Calculated properties

Compound & Symmetry & Case & measured & Functional & Result \\
\hline
Bi1 Cu4 O3 & P-1, #2 & - & - & r2SCAN+rVV10 & average volume per atom 13 Å³ per atom \\
Ga2 Mn3 Ni7 Y6 & C2/m, #12 & - & - & DFT (r2SCAN) & maximum magnetic moment on an individual atom 3.48 μ_B; magnetization 0.00 T; unsigned degree of spin polarisation at E_F 0.00 %; E(lowest non-FM order) − E(FM) -129 meV per magnetic atom \\
Al1 La1 O5 Zr1 & P2_1/c, #14 & - & - & DFT (r2SCAN) & net magnetic moment μ 0.0 Bohr magnetons per atom \\
Ag3 Ga1 O5 Sn1 & P2_1/c, #14 & - & - & r2SCAN+rVV10 & average volume per atom 13 Å³ per atom \\
Tl4O(CO3) & C2/m & - & - & DFT (r2SCAN) & theoretical bandgap 1.8 eV \\
Au1 Ba1 N1 Sr1 & Cmcm, #63 & - & - & r2SCAN+rVV10 & net magnetic moment μ 0.0 Bohr magnetons per atom \\
F1 Se2 Y1 & Pmmm, #47 & - & - & r2SCAN+rVV10 & net magnetic moment μ 0.0 Bohr magnetons per atom \\
(100)-oriented Au3 Bi2 Cs3 surface & Cmcm, #63 & - & - & DFT (r2SCAN) & surface formation energy 0.2 J m-2 \\
YNbF6 & P3 & - & - & DFT (r2SCAN) & density ρ 3.64 g cm⁻³; decomposition energy ΔE_d (compound minus competing phases) 102 meV atom⁻¹; cohesive energy of the solid 5.68 eV/atom; N(E_F) 0.15 per eV per atom \\
(041)-oriented Cu1 Rh5 Y6 surface & Cmmm, #65 & - & - & DFT (r2SCAN) & work function φ 3.0 eV \\
Mg3 N2 & P-4m2, #115 & - & Mg3 N2 (Ia-3): formation enthalpy -461.2 kJ/mol (298 K) & the learned potential PET-MAD, at its own relaxed structure and not DFT's & equilibrium volume predicted by a machine-learned interatomic potential 13.09 Å³ per atom; MLIP formation energy (MLIP-relaxed structures) -0.608 eV/atom; ML-potential decomposition energy (negative if stable, all structures relaxed with the same potential) 316 meV atom⁻¹ \\
N8 Na1 Sr3 Ti2 V2 & P4mm, #99 & double counting: following, bands: pbesol, kelvin: 600 & - & PBEsol+DMFT at 600 K, paramagnetic & energy gap from paramagnetic DMFT 0.0 eV; DMFT quasiparticle mass enhancement m*/m_b 1.74; DMFT electronic specific heat coefficient per formula unit 12.7 mJ/(mol K²); largest screened local moment along one axis from paramagnetic DMFT 0.50 μ_B; maximum DMFT instantaneous local moment √⟨m_z²⟩ 1.67 μ_B \\
Bi1 I1 O4 Y4 & Cmmm, #65 & - & - & DFT (r2SCAN) & modulus of rigidity 39 GPa; E-modulus 99 GPa \\
O4 Ru1 Ti1 & I4_1md, #109 & - & - & DFT (r2SCAN) & maximum magnetic moment on an individual atom 0.96 μ_B; magnetization 0.00 T; E(lowest non-FM order) − E(FM) -128 meV per magnetic atom \\
Ba6 Ni3 O10 & Immm, #71 & - & - & DFT (r2SCAN) & density ρ 6.32 g cm⁻³; decomposition energy ΔE_d (compound minus competing phases) 15 meV atom⁻¹; cohesive energy of the solid 5.11 eV/atom; N(E_F) 0.24 per eV per atom \\
ordered GaTe0.5Se0.5 & R3m, #160 & - & GaTe0.5Se0.5 (alloy, monoclinic, C2/m): band gap 1.8 eV (nanostructure, photoluminescence) & hybrid DFT (HSE06) & theoretical bandgap 1.2 eV \\